First-principles data

Calculations on δ-MoN (space group P63mc) with r2SCAN+D3(BJ)-ATM yield a cell volume per atom of 10 Å³ per atom. In experiments on it, the volume is 10.01 Å³/atom (diffraction).
With PBE+D3(BJ), we obtain for trigonal GaAlAs2 (space group P3m1) ((0001)-plane biaxial strain: -0.8%) a cell volume per atom of 23 Å³ per atom.